Simulation summary

AgCuAl2 in R3m | HISS | cell volume per atom 15.2 Å3/atom
Sn2GeSi in Fmm2, -1% biaxial strain in the (100) plane | PBEsol | cell volume per atom 28.9 Å3/atom
CaSnSb2O8 in Cmmm | MACE-MPA-0 (machine-learned potential) | cell volume per atom 12.9 Å3/atom
pyrite-type MgO2, -3% (001) biaxial strain | SevenNet-0 (machine-learned potential) | cell volume per atom 9.5 Å3/atom
monoclinic Te3SeO8 in Pm | HSE06+D3(BJ) | cell volume per atom 14.7 Å3/atom [observed: Te3SeO8 (P-1): volume = 14.64 Å³/atom (diffraction)]
CaSnPbTe3 in Imm2 | PET-OMAD-S (machine-learned potential) | cell volume per atom 32.2 Å3/atom
trigonal SrBeSbH in P3m1, -1.5% strain applied along the [0001] axis | SOGGA11 | cell volume per atom 20.1 Å3/atom
orthorhombic Mg6ZnO7 in Immm | PET-OMAD-S (machine-learned potential) | cell volume per atom 9.4 Å3/atom